PBE predicts that O4SiZr (P-3m1) has a ΔH_f of -2.9 eV atom⁻¹. As measured, O4SiZr (I41/amd) has a formation enthalpy of -2035 kJ/mol (powder, 298 K, oxide melt solution calorimetry). LDA predicts that CsRb3Se6 (Cm) (-1.5% biaxial strain in the (001) plane) has a theoretical bandgap energy of 0.6 eV. PBE predicts that wurtzite AlN (P63mc) (at 12 GPa) has an orientationally averaged effective hole mass (harmonic average) of 0.680 m₀. r2SCAN predicts that AlFeNi2 (P4/mmm) (+3% [001] uniaxial strain) has a net spin moment of 1.0 Bohr magnetons per atom. PET-OMAD-S+D3(BJ) (machine-learned potential) predicts that AlGaInP3 (P3m1) ((0001) plane strained biaxially by -2%) has a volume of 21 Å³/atom. PBE predicts that NaCl-type CdTe has a volume of 29 Å³/atom. When CdTe (F-43m) is measured, the volume is 34.01 Å³/atom (diffraction). PBEsol predicts that Al2Co2Ti (I4mm) (-1% [100] uniaxial strain) has a volume of 12 Å³/atom. MACE-MPA-0+D3(BJ) (machine-learned potential) predicts that O2Si (C2) (-1% [010] uniaxial strain) has a total energy per atom referenced to zero strain of 0.359 meV per atom and a stress along the uniaxial loading direction (positive for tension) of -0.661 GPa. r2SCAN gives TiW (P3m1) a volume of 17 Å³/atom. PBEsol predicts that ScNi5 (P6/mmm) (-1.6% uniaxial strain along [0001]) has a net spin moment of 0.3 Bohr magnetons per atom. PBEsol predicts that NiO6Zn5 (P3m1) ((0001) plane strained biaxially by +2%) has an average DOS within approximately ±0.4 eV of the Fermi level of 0.168 states/eV per atom, a spin polarisation in the vicinity of the Fermi level of -73.18 %, a largest atomic spin magnetic moment of 1.529 μB, a total energy per atom referenced to zero strain of 4.733 meV per atom and a ⟨σ_∥⟩ (tension positive) of 3.562 GPa. PBE predicts that GeIrOs (P4/nmm) has a volume of 16 Å³/atom. r2SCAN predicts that AgCd (P-6m2) has a volume of 19 Å³/atom. Experiment gives AgCd (Pm-3m) a volume of 18.46 Å³/atom (diffraction). r2SCAN gives LuO6Pb2Sb (P4/mmm) a ΔH_f of -1.9 eV atom⁻¹. PET-MAD-S 1.6+D3(BJ) (machine-learned potential) gives Al4SSeTe2 (P3m1) a volume of 27 Å³/atom. PBEsol gives Ga4In4SSe6Te (Amm2) (remark: doubtful: it includes the strain energy of another functional's geometry) a ΔH_f of -0.4 eV atom⁻¹.